Pb2CdSe2Te (space group Immm), (010) surface, 9.1 Å film
functional: PBEsol
EA: 4.04 eV

Ba₃MnO₆Sb₂ (space group P3̄m1, no. 164), (101̄0) face, 10.0 Å thick
functional: r2SCAN
EA: 2.19 eV

AlBaGaTe₄, (100) film, approximately 8 Å thick, indexed in the ordered unit cell, with S on the outermost Te sites
functional: PBEsol+D3
EA: 3.23 eV

magnesium zirconium trioxide (space group R3̄, no. 148), (101̄1) face, 8.8 Å thick
functional: EV93
EA: 1.94 eV

Mg2Zn3STe4 (space group R3m), (11-20) surface, 8.6 Å film
functional: MS0
EA: 3.08 eV

ZrSn2PtSe8 (space group C2), sheet, 2 layers
functional: LDA
EA: 5.28 eV

Cl₂HRb₃, (11-20) film, slab thickness ca. 9 Å, Miller indices {110} in the underlying cubic lattice, Tl substitution at the outermost Rb positions
functional: r2SCAN
EA: 1.05 eV

MoTe2 (space group P-6m2), sheet, 1 layer
functional: HISS+SOC
EA: 3.82 eV
experiment: MoTe2 (P63/mmc): electron affinity = 4.14 eV (film, 5.6 nm, UPS valence edge combined with the Tauc gap)

FeH₆MgRb₂ (space group P3̄m1, no. 164), (112̄0) face, 9.0 Å thick
functional: v2-sregTM
EA: 2.04 eV

Hg₂Mg₃Se₅ (space group I4̄m2, no. 119), (1 0 0) face, 6.4 Å thick
functional: BLYP+D3(BJ)
EA: 3.69 eV

Mn2GeI6 (space group P-31m), sheet, 2 layers
functional: r2SCAN
remark: not the ground state
EA: 3.48 eV

manganese disulphide, sheet
functional: HSEsol
EA: 5.26 eV

GeO₄Sn (space group C2/m, no. 12), (0 0 1) face, 7.4 Å thick
functional: r²SCAN+D3(BJ)
EA: 5.46 eV

yttrium orthoniobate (space group P2/c, no. 13), (0 1 0) face, 10.8 Å thick
functional: LDA
EA: 4.03 eV

PbSr₃Te₄ (space group P4/mmm, no. 123), (1 1 0) face, 9.8 Å thick
functional: LDA
EA: 3.27 eV

Al₅P₂Sb₃ (space group I4̄m2, no. 119), (1 0 0) face, 6.2 Å thick
functional: r2SCAN
EA: 5.00 eV

CuCd2GaS4 (space group Cm), (010) surface, 7.8 Å film
functional: r2SCAN
EA: 3.92 eV

europium hydride bromide (space group P4/nmm, no. 129), (1 0 0) face, 10.1 Å thick
functional: r2SCAN
EA: 1.76 eV

scheelite scandium orthovanadate, (0 0 1) face, 10.6 Å thick
functional: HISS
EA: 4.78 eV

α-zirconium chloronitride, sheet, 3-layer-thick film
functional: r²SCAN+rVV10
EA: 4.52 eV

LiO (space group Pnma), (001) surface, 6.2 Å film
functional: PBEsol
EA: 2.19 eV

MoSeTe₃W, S atom occupying a Te lattice site (site 1 of 3) in a sheet, 1 of 18 replaced
functional: PBEsol
remark: doubtful
EA: 3.81 eV

InKTe₂ (space group I4/mcm, no. 140), (1 0 0) face, 17.1 Å thick
functional: PBEsol+D3
EA: 4.11 eV

InGa3PSb3 (space group P1), (010) surface, 10.7 Å film
functional: HSE06
EA: 3.91 eV

AlInPSb (space group Cc, no. 9), (0 1 0) face, 12.7 Å thick
functional: PBEsol
EA: 4.12 eV

LiCaSb (space group Pnma), (001) surface, 16.4 Å film
functional: HSE06
EA: 1.64 eV

magnesium tin nitride (space group I4̄2d, no. 122), (1 1 0) face, 6.8 Å thick
functional: r2SCAN
EA: 4.22 eV

GaGe₂Na₅ (space group P2₁/m, no. 11), (1 0 0) face, 11.1 Å thick
functional: r²SCAN+SOC
EA: 2.39 eV

GeO₄Ti (space group I4̄m2, no. 119), (1 0 0) face, 5.6 Å thick
functional: LDA
EA: 4.86 eV

O₃SnTi, sheet
functional: r2SCAN
EA: 3.21 eV

SSe₃Sn₂ (space group Cm, no. 8), sheet, 2-layer-thick film
functional: r²SCAN+D3(BJ)
remark: doubtful
EA: 5.19 eV

lead(II) sulfite (space group P2₁/m, no. 11), (0 1 0) face, 8.0 Å thick
functional: HSE06@PBE
EA: 3.14 eV